Calculated properties

AlClCuN(11-20) surface (P3m1, #156), film thickness 4.9 Å by PBE => EA 4.04 eV
Ga$_2$O$_3$, film with its surfaces parallel to the (100) planes, thickness ≈ 12 Å by HSE06@PBE => EA 4.42 eV
B1 ClRb(001) surface, film thickness 9.8 Å by r²SCAN+D3(BJ) => EA 0.78 eV [expt.: ClRb (Fm-3m): electron affinity = 0.5 eV (film, photoelectric yield with synchrotron radiation)]
InSb(110) surface, film thickness 9.2 Å by WC => EA 3.69 eV [expt.: electron affinity = 4.59 eV (single crystal, (110) face, photoelectric threshold minus gap)]
2H-Te$_2$W (P6$_3$/mmc, #194), nanosheet, thickness 1 layer by r²SCAN+rVV10 => EA 3.72 eV
CsRbPtCl6 (F-43m), (110) surface, 7.4 Å film by PBE => EA 4.61 eV
GeO$_3$Ti, substitutional bismuth on the germanium site in a sheet, 1-in-6 replacement by PBEsol (remark: doubtful) => EA 3.20 eV
beta-N$_4$Si$_3$(0001) surface, film thickness 7.3 Å by HSE06@PBE => EA 3.40 eV [expt.: N4Si3 (amorphous): electron affinity = 2 eV]
ilmenite NiTiO3 (R-3), (0001) surface, 4.6 Å film by PBEsol+U => EA 1.53 eV
CoNbO4 (C2/m), (100) surface, 17.3 Å film by HSE06 (remark: doubtful: the cells may differ in a second way, such as a distortion that only some of them made, so their differences needn't come from the stated change) => EA 7.18 eV
InN$_4$Sc$_3$(11-20) surface (R-3m, #166), film thickness 8.1 Å by LDA => EA 3.60 eV
Nb$_2$O$_5$(010) surface (Pmmn, #59), film thickness 12.8 Å by LDA => EA 5.05 eV [expt.: Nb2O5 (phase not stated): electron affinity = 4.25 eV (from conduction band minimum versus vacuum)]
CdMg$_2$O$_4$Zn(110) surface (P4mm, #99), film thickness 11.1 Å by PBEsol => EA 3.92 eV
HgCd2S2Se (P3m1), (11-20) surface, 4.2 Å film by HSE06 => EA 3.60 eV
B$_4$N$_3$P (R-3m, #166), nanosheet, 3-layer slab by HSE06@PBE (remark: doubtful) => EA 2.66 eV
O$_4$SiSn(010) surface (Cmmm, #65), film thickness 6.5 Å by PBE => EA 5.99 eV
hexagonal Na$_3$Sb(0001) surface, film thickness 14.3 Å by PBE => EA 2.32 eV [expt.: Na3Sb (P63/mmc): electron affinity = 2.1 eV]
PtS$_8$Sn$_2$Zr, nanosheet by PBE => EA 5.34 eV
O$_2$PbSn (Pmm2, #25), nanosheet, 2-layer slab by LDA (remark: doubtful) => EA 3.35 eV
GeSiSn$_2$(11-20) surface (R3m, #160), 8.6 Å slab, dangling bonds saturated with H by HSE06 => EA 3.31 eV
KC (Immm), (100) surface, 11.7 Å film by HSE03 => EA 0.95 eV
Ge$_2$N$_4$Si(010) surface (P2$_1$/m, #11), film thickness 4.5 Å by PBEsol => EA 5.45 eV
gamma-NOTa(001) surface, film thickness 19.2 Å by rev-vdW-DF2 => EA 4.55 eV
Si$_5$Sn(100) surface (I-4m2, #119), 7.9 Å slab, dangling bonds saturated with H by HSE06@PBE => EA 3.33 eV
BN (P-6m2, #187), nanosheet, 5-layer slab by r²SCAN => EA 1.07 eV [expt.: BN (cubic, F-43m): electron affinity = -0.3 eV]
Cd2ZnSeTe2 (Imm2), (010) surface, 4.4 Å film by PBEsol => EA 3.71 eV
CuNbO$_3$(100) surface (C2/m, #12), film thickness 10.2 Å by rev-vdW-DF2 => EA 4.39 eV
PtS$_4$Se$_2$Zr$_2$, nanosheet by LDA => EA 5.16 eV
GaS (R-3m, #166), nanosheet, 2-layer slab by revPBE+D3(BJ) => EA 3.68 eV
2H-AlP(11-20) surface, film thickness 7.7 Å by PBEsol => EA 4.08 eV
Se$_2$Zr, nanosheet by RPBE => EA 5.00 eV
zinc-blende CdS(110) surface (F-43m, #216), film thickness 8.4 Å by PW91 => EA 4.39 eV [expt.: CdS (P63mc): electron affinity = 4.5 eV (approximate value)]